Computed values

orthorhombic TlRbCsSb (Imm2)
functional: r2SCAN+rVV10 shifted to the HSE06 gap
n (E ∥ a, λ = 589 nm): 3.54
real part of the refractive index for E ∥ b at 589 nm: 2.05
refractive index n<sub>c</sub> at 589 nm: 2.42

Y3CBiN (P-3m1)
functional: DFT-r2SCAN
average Y Bader charge: 1.75 e
average C Bader charge: -2.22 e
average Bi Bader charge: -0.99 e
average N Bader charge: -2.04 e

rhombohedral V<sub>2</sub>TiCrO<sub>6</sub> (R3)
functional: r2SCAN+U
E above hull: 14 meV per atom
volumetric mass density: 4.87 g/cm3

monoclinic In<sub>4</sub>P<sub>6</sub>N<sub>12</sub>S (Cm)
functional: r2SCAN shifted to the HSE06 gap
refractive index at 589 nm for light polarized at 15° to a: 2.25
real part of the refractive index for E ∥ b at 589 nm: 2.40
principal refractive index at 589 nm (axis inclined 51° to c): 2.53

cubic Ru<sub>4</sub>Sr<sub>3</sub>Ge<sub>4</sub> (I-43m)
functional: DFT-r2SCAN
plasma frequency: 1.92 eV
rms electron group velocity at E<sub>F</sub>: 2.90 ×10⁵ m/s
interconnect figure of merit ρλ: 39.8 ×10⁻¹⁶ Ω m²

orthorhombic Pt<sub>3</sub>YCa<sub>2</sub> (Cmmm)
functional: DFT-r2SCAN
calculated E<sub>gap</sub>: 0.00 eV

Sc6MnP2 (P-62m)
functional: DFT-r2SCAN
ρλ along the worst axis: 64.6 ×10⁻¹⁶ Ω m²
spin polarization of the current: 3 %

orthorhombic VAl<sub>4</sub>O<sub>7</sub> (Cmcm)
functional: DFT-HSE06
calculated E<sub>gap</sub>: 2.46 eV

YMgRh2Si2 (P-3m1)
functional: DFT-r2SCAN
reflectivity for light of wavelength 450 nm: 42 %
reflectivity for light of wavelength 550 nm: 52 %
reflectivity for light of wavelength 633 nm: 43 %
reflectivity for light of wavelength 650 nm: 44 %

hexagonal Nb<sub>2</sub>Si (P-62m)
functional: DFT-r2SCAN
position of the reflectivity dip: 420 nm
reflectivity at the bottom of the spectral dip: 47 %

rhombohedral LaNa<sub>2</sub>AtO<sub>6</sub> (R-3)
functional: DFT-r2SCAN
average Bader volume of Na: 8.9 Å3
average Bader volume of La: 19.1 Å3
average Bader volume of At: 11.2 Å3
average Bader volume of O: 16.5 Å3

Mg8Ir2Sn (Immm)
functional: DFT-r2SCAN
plasma frequency: 3.81 eV
rms electron group velocity at E<sub>F</sub>: 5.86 ×10⁵ m/s
interconnect figure of merit ρλ: 21.1 ×10⁻¹⁶ Ω m²
lowest Drude plasma frequency: 3.02 eV
ω<sub>p</sub>,max: 4.27 eV
best-axis ρλ: 16.2 ×10⁻¹⁶ Ω m²

CsRb2MoCl6 (Pmmn)
functional: r2SCAN+U+rVV10
E above hull: 41 meV per atom
volumetric mass density: 2.83 g/cm3

rhombohedral TiBaO<sub>3</sub> (R3m)
functional: DFT-r2SCAN
V<sub>zz</sub> at the Ba nucleus: 0.51 ×10²¹ V/m²
(V<sub>xx</sub> − V<sub>yy</sub>)/V<sub>zz</sub> at the Ba site: 0.00
absolute value of eQV_zz/h at the barium nucleus: 2.90 MHz
maximum barium nuclear quadrupole resonance (NQR) frequency: 1.45 MHz
V<sub>zz</sub> at the Ti nucleus: 1.33 ×10²¹ V/m²
(V<sub>xx</sub> − V<sub>yy</sub>)/V<sub>zz</sub> at the Ti site: 0.00
observed: TiBaO3 (P4mm): quadrupole coupling 2.8 MHz (for Ba, for ¹³⁷Ba, at room temperature)

tetragonal In<sub>5</sub>LaCa<sub>4</sub> (P4/mmm)
functional: DFT-r2SCAN
position of the reflectivity dip: 480 nm
reflectivity at the bottom of the spectral dip: 56 %

hexagonal Al<sub>3</sub>PdY<sub>3</sub>Si<sub>2</sub> (P-62m)
functional: DFT-r2SCAN
Fermi-level DOS projected onto Y 4d orbitals (per eV per Y atom): 0.53
Fermi-level DOS projected onto Pd 4d orbitals (per eV per Pd atom): 0.27
Fermi-level DOS projected onto Al 3p orbitals (per eV per Al atom): 0.25
Fermi-level DOS projected onto Si 3p orbitals (per eV per Si atom): 0.17